First-principles data

We ran BLYP on hexagonal In<sub>2</sub>O<sub>3</sub> (P6<sub>3</sub>/mmc, No. 194) (remark: without LO-TO splitting) and found that its highest zone-center phonon frequency is 549 cm⁻¹. In experiments on In2O3 (Ia-3), the highest zone-centre phonon is 636 cm⁻¹ (at 10 K, by Raman spectroscopy, on a single crystal).